Simulation summary

DFT (PBEsol) gives cotunnite HfO2 in Pnma (at 3 GPa) an average volume per atom of 9.6 A^3/atom. In experiments on HfO2 (P21/c) at ambient pressure, the volume is 11.53 Å³/atom (diffraction).
PET-OMat-S (machine-learned potential) predicts that hexagonal Mn9InGa2 in No. 189 (biaxially strained by +1% in the (0001) plane) has an average volume per atom of 12.9 A^3/atom.
DFT (PBE) predicts that trigonal ZrSi5C3Ge3 in No. 156 has an average volume per atom of 15.2 A^3/atom.
DFT (PBEsol) gives rhombohedral MnCr2TiO6 in No. 146 an average volume per atom of 9.9 A^3/atom.
DFT (PBE) predicts that Sr2ZrNbO6 in P4/mmm (at 4 GPa) has an average volume per atom of 13.7 A^3/atom.
GFN1-xTB (tight binding) gives rhombohedral Co3NiSi8 in No. 166 (biaxially strained by -3% in the (0001) plane) an average volume per atom of 13.6 A^3/atom.
PET-MAD-S 1.6 (machine-learned potential) predicts that W2IrPt in Pmm2 (-1.5% biaxial strain in the (100) plane) has an average volume per atom of 14.8 A^3/atom.
DFT-LDA gives hexagonal MoReTe4 in No. 187 an average volume per atom of 23.9 A^3/atom.
DFT (PBE) gives PdNi7 in Pmmm (+0.75% biaxial strain in the (001) plane) an average volume per atom of 11.6 A^3/atom.
GFN1-xTB (tight binding) gives 4H-Ge in No. 194 an average volume per atom of 24.4 A^3/atom. Measurements on Ge (Fd-3m) find a volume of 22.63 Å³/atom (298 K, diffraction).
r2SCAN meta-GGA predicts that Tl6SiGeF14 in Cmmm (at 4.5 GPa) has an average volume per atom of 15.3 A^3/atom.
PBE+D4 gives trigonal ordered AlP0.5Sb0.5 in No. 156 an average volume per atom of 24.4 A^3/atom.
MACE-MPA-0 (machine-learned potential) predicts that hexagonal ordered Ti2Ge0.5Si0.5 in No. 187 has an average volume per atom of 15.5 A^3/atom.
DFT (PBE) gives WC-type NbN in P-6m2 an average volume per atom of 10.9 A^3/atom. As measured, it has a volume of 10.44 Å³/atom (diffraction).
DFT (PBEsol) predicts that Nb3Ru2Al7 in Fmmm has an average volume per atom of 15.3 A^3/atom.
DFT (PBEsol) predicts that tetragonal ordered Hf0.5Zr0.5GeO4 in No. 119 has an average volume per atom of 11.7 A^3/atom.
GFN1-xTB (tight binding) gives orthorhombic ordered W0.75Mo0.25SSe in No. 25 (biaxially strained by -1% in the (010) plane) an average volume per atom of 17.7 A^3/atom.
PET-OMat-S (machine-learned potential) gives Pt3LiPd in P21/m an average volume per atom of 14.9 A^3/atom.
PBE+D3(BJ) predicts that trigonal TiWS3Se in No. 156 (biaxially strained by +0.75% in the (0001) plane) has an average volume per atom of 18.6 A^3/atom.
DFT-LDA gives orthorhombic SnS in No. 62 (biaxially strained by +1.2% in the (100) plane) an average volume per atom of 23.4 A^3/atom. In the lab, unstrained SnS (Pnma) shows a volume of 24.54 Å³/atom (diffraction).
DFT (PBE) predicts that trigonal Sn3SeTe2 in No. 164 (biaxially strained by +1.2% in the (0001) plane) has an average volume per atom of 32.0 A^3/atom.
DFT (PBEsol) predicts that Mg2ScAl3O8 in R-3m has an average volume per atom of 10.1 A^3/atom.
DFT (PBEsol) gives tetragonal ordered InP0.4As0.4Sb0.2 in No. 119 an average volume per atom of 28.3 A^3/atom.
DFT (PBEsol) predicts that orthorhombic HfVSe4 in No. 65 (uniaxially strained by +1% along [100]) has an average volume per atom of 22.9 A^3/atom.